DFT results

crystal & space group & system & observed & method & remark & result \\
\hline
AsP2N5 & Cm & - & - & DFT-PBEsol & - & low-frequency dielectric constant 11.2 \\
Na3Li3Sb2 & P3m1 & (11-20) surface, 10.1 Å film & - & PBE+D3 & doubtful: it includes the strain energy of another functional's geometry & surface energy 0.46 J m⁻² \\
stishovite (silica) & P4_2/mnm & neutral H at an interstitial site, simulation box of 48 atoms & undoped SiO2 (P42/mnm): optical gap = 8.75 eV (single crystal, 290 K, optical absorption threshold) & DFT-r2SCAN & - & calculated max. energy gap near E_F 6.475 eV; calculated ε(lowest unoccupied) − ε(highest occupied) 0.000 eV \\
ordered ScTe0.5Se0.5 & P3m1 & Te-site S (site 2 of 3), on 1 of 9 sublattice sites & - & PBE+D3(BJ) & - & electronic DOS in a window of about ±0.4 eV centered on the Fermi energy 0.561 states/eV per atom \\